{"formula": "Ag2In2SeS3", "sg": "C2", "xc": "r2SCAN", "shear modulus of elasticity [GPa]": 15, "elastic modulus (E) [GPa]": 40}
{"formula": "HfGe", "sg": "Pnma", "xc": "r2SCAN", "calculated band-gap energy [eV]": 0.00, "measured": "band gap = 0 eV (metallic, no gap)"}
{"formula": "MgHg2Se3", "sg": "Imm2", "xc": "HSE06", "E_form [eV per atom]": -0.68}
{"formula": "Ag6ZnIn2", "sg": "P42/mnm", "xc": "Meep, on r2SCAN", "wire-grid PER at 248 nm [dB]": 11.0, "wire-grid transmittance T at λ = 248 nm [%]": 36}
{"formula": "Ag2ZnSiTe4", "sg": "I-42m", "xc": "HSE06+D3", "calculated band-gap energy [eV]": 1.10}
{"formula": "Ba2InGaO5", "sg": "Imma", "xc": "r2SCAN", "total magnetic moment per atom [μB/atom]": 0.00}
{"formula": "TiCrC2", "sg": "P63/mmc", "xc": "r2SCAN", "largest site-resolved magnetic moment [Bohr magnetons]": 0.65, "μ_0M_s [T]": 0.00, "unsigned degree of spin polarisation at EF [%]": 0.00, "E(lowest non-FM order) − E(FM) [meV per magnetic atom]": -7}
{"formula": "U2NiGe2", "sg": "C2/m", "xc": "r2SCAN", "total magnetic moment per atom [μB/atom]": 0.00}